rhombohedral Cs₂MnI₆O₁₈ (R3̄)
functional: PBE+U
largest on-site spin moment: 3.160 μ_B

FeSi-type RuSi (P2₁3)
functional: GW (G0W0@PBEsol)
remark: doubtful: the step to a band edge, which was taken from another method's bands, may not hold here
calculated minimum direct energy gap: 0.410 eV
measured: band gap 0.26 eV (electrical transport)

orthorhombic ordered Ge₀.₂₅Si₀.₇₅C (Pmm2), -3% biaxial strain in the (001) plane, other dimensions held
functional: LAK
electronic density of states near the Fermi level (within about 0.2 eV): 0.185 states/eV per atom

ScCu2GaO4 (P-3m1)
functional: PBE+U
electron effective mass: 0.42 m0

CoVO4 (Cmmm), -0.5% biaxial strain in the (010) plane
functional: GGA-PBEsol
V/N: 8.9 Å³/atom

tetragonal SnHfO₄ (P4̄2₁m)
functional: PBE0@PBE
calculated minimum direct energy gap: 5.180 eV

NbC (P63/mmc)
functional: optB88-vdW
V/N: 13.4 Å³/atom
measured: NbC (Fm-3m): volume 11.16 Å³/atom (diffraction)

monoclinic ordered WSe₁.₅S₀.₅ (Cm)
functional: r²SCAN+rVV10
remark: doubtful
electron effective mass: 0.54 m0

high-temperature BaGeO₃
functional: WC
formation energy: -2.36 eV per atom

rhombohedral ordered Sc₀.₅In₀.₅N (R3̄m)
functional: optB88-vdW
calculated bandgap: 1.88 eV

Ge3Si11 (Imm2), +3% uniaxial strain along [100]
functional: GGA-PBE
remark: doubtful: the gap is so narrow that the bands may be inverted
electron effective mass: 0.33 m0

diamond (C)
functional: GGA-PBEsol
Hill-averaged shear modulus GH: 527.6 GPa
VRH-averaged elastic modulus E: 1139 GPa
second-order elastic constant C11: 1071 GPa
second-order elastic constant C12: 141.2 GPa
second-order elastic constant C44: 574.0 GPa
measured: shear modulus 535 GPa (diamond, isotropic average), Young's modulus 1200 GPa (diamond, 298 K), C11 1076 GPa (diamond, single crystal, 298 K, adiabatic), C12 124 GPa (diamond, single crystal, 298 K, adiabatic), C44 578 GPa (single crystal, 300 K)

monoclinic Nb₃AsP₂ (Cm), +2.25% biaxial strain in the (001) plane
functional: PET-OMAD-S (machine-learned potential)
V/N: 16.5 Å³/atom

SrFeO2 (P4/mmm)
functional: GGA-PBEsol
magnetic moment: 0.74 μB per atom

rhombohedral CoCu₃ (R3̄m)
functional: MS2
remark: doubtful: it includes the strain energy of another functional's geometry
formation energy: 0.02 eV per atom

rhombohedral CaAl₂ZrO₆ (R32)
functional: GGA-PBE
lowest zone-centre optic mode frequency (negative when imaginary): -198.6 cm^-1
ε∞ (isotropic average): 4.524
long-wavelength refractive index n∞ averaged over polarisation directions: 2.127
extraordinary minus ordinary refractive index: -0.014